Simulation summary

* PdPtGe (#1): r2SCAN meta-GGA a-axis length 3.630 angstrom, b-axis lattice constant 6.577 angstrom, lattice constant c 6.607 angstrom
* α-calcium dihydride (010) surface, 5.3 Å thick film: PBE0@PBE VBM depth below vacuum 5.30 eV
* In$_4$Ga$_2$PAs$_5$ (#8): GGA-PBE theoretical E$_{gap}$ 0.00 eV
* ordered In$_{0.6}$Al$_{0.4}$As (#44): PET-OMAD-S (machine-learned potential) θ$_D$ from the mean sound velocity 267.1 K
* rock-salt hafnium(IV) carbide (110) surface, 9.9 Å thick film: GGA-PBE workfunction 3.53 eV; vs experiment: HfC (Fm-3m): work function 3.4 eV
* TiVGe$_2$Si$_2$ (110) surface (#22), 6.2 Å thick film: PET-MAD-S 1.6 (machine-learned potential) surface energy σ 1.73 J/m^2
* Ge$_3$Si$_{12}$P (#1), long dopant–dopant distance: r2SCAN meta-GGA a-axis length 7.761 angstrom, b-axis lattice constant 7.736 angstrom, lattice constant c 12.70 angstrom, shortest P–P distance 4.444 angstrom
* sulvanite-type copper tantalum sulfide: GGA-PBEsol mean high-frequency relative permittivity 6.394, polarization-averaged long-wavelength refractive index 2.529, extraordinary minus ordinary refractive index 0.000; vs experiment: Cu3TaS4 (P-43m): refractive index 2.45 (film, at 477 nm, optical interference fringes)